DFT results

TiW2 (Fmmm)
functional: MACE-MPA-0 (machine-learned potential)
remark: without LO-TO splitting
highest Γ-point phonon frequency: 239 cm^-1

wurtzite boron phosphide (P6₃mc, no. 186), pressure: 7.5 GPa
functional: PBEsol
remark: without LO-TO splitting
highest Γ-point phonon frequency: 841 cm^-1
measured: BP (zinc blende, F-43m) at ambient pressure: highest zone-centre phonon = 794 cm⁻¹ (300 K, Raman scattering)

cesium hexafluorogermanate (Fm3̄m, no. 225)
functional: r2SCAN
remark: without LO-TO splitting
highest Γ-point phonon frequency: 599 cm^-1
measured: highest zone-centre phonon = 614 cm⁻¹ (powder, Raman)

ceria (cerium dioxide) (Fm3̄m, no. 225), ε = +2% along [110], all other strain components zero
functional: PET-OMat-S (machine-learned potential)
remark: without LO-TO splitting
highest Γ-point phonon frequency: 414 cm^-1
measured: unstrained CeO2 (cubic fluorite, Fm-3m): highest zone-centre phonon = 462 cm⁻¹ (powder, Raman spectroscopy)

Hf₄Zr₂CS₅ (Cm, no. 8)
functional: MACE-MPA-0 (machine-learned potential)
remark: doubtful: this method may have relaxed the cell to another structure than the given one; without LO-TO splitting
highest Γ-point phonon frequency: 521 cm^-1

Mg₂AsCl (R3m, no. 160)
functional: PET-OMat-S+D3(BJ) (machine-learned potential)
remark: without LO-TO splitting
highest Γ-point phonon frequency: 331 cm^-1

Mg₄GeSnO₈ (P2/m, no. 10)
functional: MACE-MPA-0+D3(BJ) (machine-learned potential)
remark: without LO-TO splitting
highest Γ-point phonon frequency: 700 cm^-1

In₃GaTe₄ (I4̄2m, no. 121)
functional: LDA
remark: without LO-TO splitting
highest Γ-point phonon frequency: 203 cm^-1

CuAu-I ordered InGaAs2 (P-4m2)
functional: PET-OMAD-S+D3(BJ) (machine-learned potential)
remark: without LO-TO splitting
highest Γ-point phonon frequency: 247 cm^-1

Mg₃SSe₂ (P3m1, no. 156), -1% uniaxial strain parallel to [112̄0]
functional: PBE
remark: without LO-TO splitting
highest Γ-point phonon frequency: 351 cm^-1

RuIrGeSi (P4mm, no. 99)
functional: SevenNet-0 (machine-learned potential)
remark: doubtful: it relaxed to a cell whose proportions differ from the given one's by over 8%; without LO-TO splitting
highest Γ-point phonon frequency: 390 cm^-1

ZrTiS₄ (P3̄m1, no. 164), (0001) biaxial strain, ε_∥ = +2.4%, ε_⊥ = 0
functional: MACE-MPA-0+D3(BJ) (machine-learned potential)
remark: without LO-TO splitting
highest Γ-point phonon frequency: 325 cm^-1

YSn₃ (Fm3̄m, no. 225)
functional: PET-OMat-S (machine-learned potential)
remark: without LO-TO splitting
highest Γ-point phonon frequency: 102 cm^-1

antifluorite potassium hexachloroplatinate(IV)
functional: PBEsol
remark: without LO-TO splitting
highest Γ-point phonon frequency: 345 cm^-1
measured: highest zone-centre phonon = 346 cm⁻¹ (cubic, powder, Raman and INS)

hexagonal close-packed nickel, -0.8% uniaxial strain parallel to [11̄00]
functional: PBEsol
remark: without LO-TO splitting
highest Γ-point phonon frequency: 306 cm^-1

hexagonal-diamond Ge (P63/mmc), +3% uniaxial strain along [11-20], other dimensions held
functional: GFN1-xTB (tight binding)
remark: without LO-TO splitting
highest Γ-point phonon frequency: 220 cm^-1
measured: unstrained Ge (4-layer polytype, P63/mmc): highest zone-centre phonon = 299 cm⁻¹ (powder, Raman)